Computed values

- L12 MnNi$_3$: r²SCAN volume 11 Å³ per atom; vs measured: volume = 11.60 Å³/atom (diffraction)
- NbSbP2O10 (P4mm), -1.6% biaxial strain in the (001) plane: PET-MAD-S 1.6 (machine-learned potential) volume 11 Å³ per atom
- InAl2BAs4 (Amm2): GGA-PBEsol (remark: doubtful: the gap is so narrow that the bands may be crossed or inverted) calculated band gap 0.1 eV
- AuV$_3$ (Cmmm): HSE06 calculated band gap 0.0 eV; vs measured: AuV3 (A15, Pm-3n): band gap = 0 eV (a metal, no gap)
- Y2Se3 (R-3c): GGA-PBEsol formation energy -1.9 eV per atom
- AsAu$_2$Ba$_2$Sn (P-6m2): GGA-PBEsol (remark: without LO-TO splitting) highest zone-center phonon 170 cm⁻¹
- Mo$_4$N$_6$VZr (R3): vdW-DF2 formation energy -0.5 eV per atom
- CdHg$_2$S$_3$ (P1): r²SCAN+D3(BJ) highest zone-centre vibration of the computed cell 343.3 cm⁻¹
- Fe$_2$LaSi (R-3m): HISS (remark: doubtful) shear modulus (Hill average) 25.41 GPa, Young's modulus (Hill average) 68.57 GPa, elastic constant C11 161.1 GPa, elastic constant C12 62.81 GPa, elastic constant C13 32.38 GPa, elastic constant C33 120.4 GPa
- O$_4$RhW (Cmmm): PET-OMat-S (machine-learned potential) (remark: doubtful: it relaxed to a cell whose proportions differ from the given one's by over 8%) bulk modulus 227 GPa
- Ag$_7$Al (Fm-3m): HSE06 calculated band gap 0.0 eV
- BrH$_4$IRb$_6$ (C2/m), constrained to the Cs$_6$H$_4$IBr lattice: r²SCAN calculated band gap 3.5 eV
- P$_2$Pt$_3$ (P-4m2): r²SCAN density 13.72 g/cm³, mean distance to the nearest neighbour 2.334 Å, lattice constant a 3.566 Å, lattice constant c 6.159 Å, mean distance from the Pt site to its first shell of neighbours 2.505 Å
- NaLaHf2O6 (R3): HSE12s lowest optical phonon at the zone centre (negative if imaginary) 82.48 cm⁻¹
- Cs2CaCdP2 (P-4m2): GGA-PBEsol bulk modulus 25 GPa
- AlGaN$_3$Sc (P6$_3$mc): SCAN+rVV10 calculated band gap 3.4 eV
- N$_2$OTi$_2$ (I4/mmm): PBEsol on HSE06 bands + SOC electron mobility at 300 K (mean over directions) 300.4 cm²/(V s), electron mobility at 300 K (in the basal plane) 449.7 cm²/(V s), electron mobility at 300 K (along c) 1.833 cm²/(V s), hole mobility at 300 K (mean over directions) 134.6 cm²/(V s), hole mobility at 300 K (in the basal plane) 201.0 cm²/(V s), hole mobility at 300 K (along c) 1.850 cm²/(V s)
- Cd$_2$La (P6/mmm): GGA-PBEsol phonon-limited resistivity at 300 K 45 μΩ cm
- CuLaS$_2$ (P-42$_1$m): optB88-vdW volume 24 Å³ per atom; vs measured: CuLaS2 (P21/c): volume = 20.86 Å³/atom (diffraction)
- CaSe$_2$Sn (R-3m): PET-OMAD-S (machine-learned potential) formation energy -1.2 eV per atom
- InLa$_2$NY (P4/mmm): GGA-PBEsol bulk modulus 78 GPa
- Bi$_3$PdZr$_2$ (P-4m2): GGA-PBEsol density of states within about 0.2 eV of the Fermi level 0.615 states/eV per atom, shear modulus (Hill average) 29.59 GPa, Young's modulus (Hill average) 80.59 GPa, elastic constant C11 126.8 GPa, elastic constant C12 101.2 GPa, elastic constant C13 66.64 GPa
- CaFe$_2$S$_4$ (I4/m): HSE06 calculated smallest direct gap 2.753 eV, largest spin moment on one atom 3.759 μB
- Ge2Si (I4/mcm): GGA-PBEsol density of states within about 0.2 eV of the Fermi level 0.398 states/eV per atom